We ran B3LYP on enargite-type Cu3PS4 and found that its volume is 18.6 Å³/atom. When Cu3PS4 (Pmn21) is measured, the volume is 17.52 Å³/atom (diffraction).
When Ca2Fe2O5 (space group Pnma) is calculated with rev-vdW-DF2, the volume is 12.3 Å³/atom. As measured, it has a volume of 12.38 Å³/atom (diffraction).
We ran revPBE on braunite (Mn7SiO12) and found that its volume is 10.9 Å³/atom. Measurements on it find a volume of 10.19 Å³/atom (diffraction).
We ran r2SCAN+rVV10 on MgAgAs-type ErPdSb and found that its volume is 22.8 Å³/atom.
When rock-salt EuSe (space group Fm-3m) is calculated with r2SCAN0, the volume is 30.0 Å³/atom. In experiments on it, the volume is 29.66 Å³/atom (diffraction).
We ran PBE0 on CdMoTeO6 (space group P-421m) and found that its volume is 14.5 Å³/atom. Measurements on it find a volume of 14.07 Å³/atom (293 K, diffraction).
We ran optB86b-vdW on Ta5Ge3 (space group I4/mcm) and found that its volume is 16.5 Å³/atom.
When antifluorite K2Te is calculated with GGA-PBEsol, the volume is 44.2 Å³/atom. When it is measured, the volume is 45.15 Å³/atom (diffraction).